Experiment gives Ba2N (R-3m) a volume of 35.03 Å³/atom (293 K, diffraction). According to HSE06, dibarium nitride (P4/nmm) has a volume of 45.4 Å³ per atom.

When PtSn2 (Fm-3m) is measured, the volume is 22.25 Å³/atom (diffraction). At the PBEsol level, fluorite-type PtSn2 shows a volume of 22.5 Å³ per atom.

According to MACE-MPA-0 (machine-learned potential), Ba2O5Y2 (C2/m) (uniaxial strain ∥ [100]: -3%) has a volume of 17.7 Å³ per atom.

According to r2SCAN, Au2KRb (P4/mmm) has a volume of 32.3 Å³ per atom.